Calculated properties

[HSE06@PBE] LiBC (space group P6₃/mmc): calculated min. direct gap = 1.949 eV
[HISS] Sr₂Ni₂As₂N (space group C2/m), -1% uniaxial strain along [001]: calculated E_gap = 0.00 eV
[r²SCAN] TiAlO3 (space group Pnma): ΔEf = -3.17 eV/atom
[HSE] RbMg4Bi3 (space group P4/mmm): ΔEf = -0.46 eV/atom
[GGA-PBEsol] CoB (space group Pnma), +1.5% biaxial strain in the (100) plane: calculated E_gap = 0.00 eV; vs lab value: unstrained CoB (Pnma): band gap = 0 eV (a metal, no gap)
[HSE] B13C2 (space group R-3m): cell volume per atom = 7.4 A^3/atom
[PET-OMat-S (machine-learned potential)] LiCuAg₃Zn₄ (space group Imm2), +0.5% biaxial strain in the (010) plane: strain energy = 0.296 meV/atom, mean in-plane stress σ∥ (positive = tensile) = 0.631 GPa
[GGA-PBEsol] In₄SnSb₂Se (space group C2): relative energy vs. I4̄2m ordering = 8.626 meV/atom
[DFT-LDA] YCu2Ga2 (space group P4/nmm) (remark: doubtful): N(E) within ~0.2 eV of EF = 0.507 states/eV per atom
[HSE] CsLaSTe (space group R3m): calculated E_gap = 2.33 eV
[TM] NiPtO₄ (space group P3̄m1), -2% uniaxial strain along [0001] (remark: doubtful: the gap is so narrow that the bands may be inverted): orientationally averaged effective hole mass (harmonic average) = 2.343 m_0
[r²SCAN] K₃Ag₂AuAs₂ (space group C2/m), -2.4% biaxial strain in the (001) plane: cell volume per atom = 26.7 A^3/atom
[r2SCAN0] C₂H₃AgClN (space group P2₁/m), at 0.5 GPa: calculated E_gap = 5.27 eV
[PET-OMat-S (machine-learned potential)] MnAlBSnO₆ (space group R3): cell volume per atom = 10.7 A^3/atom
[GGA-PBEsol] ZrPo (space group P6₃/mmc), +1.5% uniaxial strain along [1-100], other dimensions held (remark: without LO-TO splitting): highest Γ-point phonon frequency = 170 cm-1
[PBEsol+DMFT] Mn₅Pt (space group Cmmm): maximum long-time d-shell magnetic moment in the paramagnetic phase = 1.969 μB, maximum equal-time d-shell moment = 2.730 μB, quasiparticle mass renormalization = 3.162
[r²SCAN] Pd₄In₃Sb (space group Cmmm): ΔEf = -0.32 eV/atom
[r²SCAN] Ni₇Cu₂ (space group P3̄1m), at 4 GPa: cell volume per atom = 10.5 A^3/atom
[MACE-MPA-0 (machine-learned potential)] Cd8S5SeTe2 (space group P2/m): GH = 23.66 GPa, VRH Young's modulus = 62.37 GPa, VRH Poisson's ratio = 0.318, longitudinal wave velocity of the polycrystalline aggregate = 3.768 km/s, polycrystalline shear wave velocity = 1.945 km/s, Debye temperature derived from elastic moduli = 227.5 K
[PBEsol+DMFT] TiPt2Se3Te3 (space group P31m): maximum long-time d-shell magnetic moment in the paramagnetic phase = 0.000 μB, maximum equal-time d-shell moment = 1.497 μB
[HSE06+D3] InSe (space group C2/m) (remark: doubtful: the k-points may have missed a band edge, or a crossing of bands): calculated E_gap = 1.91 eV; vs lab value: InSe (phase not stated): band gap = 1.2 eV
[PET-OMAD-S (machine-learned potential)] Sn₆Cd₂TeSe₇ (space group I4/mmm) (remark: without LO-TO splitting): highest Γ-point phonon frequency = 140 cm-1
[r²SCAN] Li₆PO₅I (space group F4̄3m) (remark: doubtful): orientationally averaged effective hole mass (harmonic average) = 3.492 m_0
[GGA-PBEsol] ZnSiO₃ (space group R32), -0.5% biaxial strain in the (0001) plane: calculated min. direct gap = 3.624 eV
[r2SCAN+D3(BJ)] ScSb3Se4Te2 (space group Cm), -1% uniaxial strain along [010]: cell volume per atom = 28.8 A^3/atom
[HSE] Ba2GeTe3 (space group P-3m1): calculated min. direct gap = 1.950 eV, GH = 20.41 GPa, VRH Young's modulus = 51.51 GPa, c11 = 61.97 GPa, c12 = 19.03 GPa, c13 = 27.26 GPa
[r²SCAN] FePt₉Cu₂ (space group P4/mmm): total magnetic moment per atom = 0.38 μB per atom
[r²SCAN] Sn₃Si₃N₈ (space group C2), +1.5% uniaxial strain along [001], other dimensions held: effective mass of electrons = 0.26 m_0
[r²SCAN] SrRuO₃ (space group I4/mcm), +1.2% biaxial strain in the (100) plane: total magnetic moment per atom = 0.41 μB per atom; vs lab value: unstrained SrRuO3 (orthorhombic distorted perovskite (GdFeO3 type), Pnma): saturation moment per atom = 0.28 μB (high-field magnetization)
[SCAN] B2 TiRu (space group Pm3̄m), -1.5% uniaxial strain along [111]: N(E) within ~0.2 eV of EF = 0.210 states/eV per atom, Fermi-surface average of vF = 7.714 10⁵ m/s, strain energy = 3.033 meV/atom, stress along the uniaxial loading direction (positive for tension) = -4.232 GPa
[v2-sregTM] Mn₂Al₃Ga₃ (space group C222): total magnetic moment per atom = 0.46 μB per atom
[GGA-PBEsol] CoPt₇ (space group Fm3̄m), -1% biaxial strain in the (001) plane (remark: doubtful): N(E) within ~0.2 eV of EF = 1.437 states/eV per atom, E_MAE (easy axis > 0) = 0.027 meV/atom